DFT results

## BaFeSeO₆ (P312)
TASK results
largest on-site spin moment: 2.024 Bohr magnetons

## wurtzite cadmium oxide, +1.5% biaxial strain in the (10-10) plane
r2SCAN+D4 results
atomic volume: 16 Å³/atom
experiment: unstrained CdO (Fm-3m): volume = 12.95 Å³/atom (diffraction)

## In₃AlAs₂Sb₂ (P3m1), +2% uniaxial strain along [0001], other dimensions held
HSE06 results
computed band gap: 0.0 eV

## Cs₂ZnGeCl₆ (Fm3̄m)
r2SCAN results
remark: doubtful: the cell's symmetry or starting geometry may have kept it from a lower structure
theoretical density: 3.754 g/cc
average nearest-neighbor distance ⟨dNN⟩: 2.735 Å
lattice parameter along the a axis: 10.29 Å
mean distance between the cesium site and the 6 closest atoms: 3.640 Å

## ordered Cd₀.₇₅Mg₀.₂₅Te (P4̄m2)
HSE06@PBE results
computed Eg^dir: 1.853 eV

## ScInPbI₆ (P312)
PBEsol results
hole effective mass (harmonic mean over directions): 1.320 mₑ
shear modulus (VRH average): 4.80 GPa
Hill-averaged Young's modulus: 13.01 GPa
elastic constant C11: 25.86 GPa
elastic constant C12: 17.34 GPa

## InAlPAs (R3m), -1% biaxial strain in the (0001) plane
GFN1-xTB (tight binding) results
total energy per atom referenced to zero strain: 1.822 meV per atom
average in-plane stress (tensile positive): -1.232 GPa

## cesium dibromoiodide (R3̄m)
HSEsol results
computed Eg^dir: 3.273 eV
hole effective mass (harmonic mean over directions): 1.271 mₑ
shear modulus (VRH average): 5.36 GPa
Hill-averaged Young's modulus: 13.75 GPa
elastic constant C11: 19.09 GPa
elastic constant C12: 8.02 GPa

## indium arsenate (I4₁/amd)
PBEsol results
static dielectric constant: 11

## anti-ThCr2Si2-type Er₂BiO₂
LDA+U results
atomic volume: 19 Å³/atom

## TiRuAl₂ (F4̄3m)
HSE06 results
computed band gap: 0.9 eV

## manganese(II) oxide (Cmc2₁), -1% biaxial strain in the (001) plane
r2SCAN+rVV10 results
largest on-site spin moment: 4.040 Bohr magnetons
total energy per atom referenced to zero strain: 0.967 meV per atom
average in-plane stress (tensile positive): -1.233 GPa
experiment: unstrained MnO (Fm-3m): ordered moment = 5 μB (for Mn, neutron diffraction)

## Nb₃C₂ (R3̄c)
PBEsol+DMFT results
largest lasting magnetic moment of any d shell in the paramagnetic regime: 0.044 Bohr magnetons
maximum equal-time d-shell moment: 1.680 Bohr magnetons
quasi-particle mass in units of the bare band mass: 1.079

## ruthenium monoboride (P6̄m2)
optB88-vdW results
wavenumber of the lowest-lying optical phonon at the Brillouin zone centre (negative if imaginary): 508.6 cm⁻¹

## TiCu₄ZnAl₂ (P4/mmm)
r2SCAN results
density of states within about 0.2 eV of the Fermi energy: 0.392 states/eV per atom

## Li₂MgBr₄ (Cmmm), +1.5% shear strain between [100] and [001]
LAK results
total energy per atom referenced to zero strain: 0.168 meV per atom
tangential stress: 0.149 GPa

## NbW₃ (Immm), at 4 GPa
r2SCAN results
computed band gap: 0.0 eV

## BeCa2O3 (Imm2)
PBEsol results
conduction-band effective mass: 0.96 mₑ

## GeBiF5 (C2/c), on the lattice of SnBiF5
PBEsol results
remark: without LO-TO splitting
ω_max(Γ): 479 cm⁻¹

## LiScAuAl (F4̄3m)
MACE-MPA-0 (machine-learned potential) results
shear modulus (VRH average): 48.13 GPa
Hill-averaged Young's modulus: 122.0 GPa
elastic constant C11: 121.3 GPa
elastic constant C12: 70.29 GPa
elastic constant C44: 73.53 GPa
Hill-averaged Poisson ratio: 0.267

## AgAu₂O₂ (C2/m)
SevenNet-l3i5 (machine-learned potential) results
maximum zone-centre vibrational frequency of the computational cell: 539.0 cm⁻¹
ΔH_mix relative to Au₃O₂ (R3̄m) and Ag₃O₂ (R3̄m): -22.52 meV per atom

## Mg₂IrPtCu₄ (I4/mmm)
HSE06 results
computed band gap: 0.0 eV

## AgAlS2 (P-4m2)
r2SCAN results
computed band gap: 2.1 eV
experiment: AgAlS2 (I-42d): band gap = 3.13 eV (single crystal, room-temperature gap)

## W₂Rh (Fd3̄m), on the lattice of Cr2Rh
SevenNet-l3i5 (machine-learned potential) results
remark: without LO-TO splitting
ω_max(Γ): 471 cm⁻¹

## CuAgGe₄P₆ (Cm)
PBEsol results
bulk modulus K: 83 GPa

## Sc₂InAlN₄ (P2/m)
MS2 results
computed band gap: 1.7 eV

## Cu₂CdSnSeSTe₂ (Cm)
HSE06 results
remark: doubtful: it includes the strain energy of another functional's geometry
formation energy per atom: -0.4 eV/atom

## Pt₇Ni₂ (P3̄1m), at 5 GPa
HSEsol results
computed band gap: 0.0 eV

## NbWO4 (Pm)
r2SCAN results
remark: doubtful: it includes the strain energy of another functional's geometry
ΔH_mix relative to NbO₂ (R3m) and WO₂ (R3m): -1.432 meV per atom

## TiTaNb₂C₂ (P3m1)
PET-OMAD-S (machine-learned potential) results
remark: without LO-TO splitting
ω_max(Γ): 647 cm⁻¹

## Sb₂SSeTe (P2₁/m)
LDA results
atomic volume: 27 Å³/atom

## NaScPoTe (R3̄m)
r2SCAN results
remark: doubtful: it includes the strain energy of another functional's geometry
formation energy per atom: -1.3 eV/atom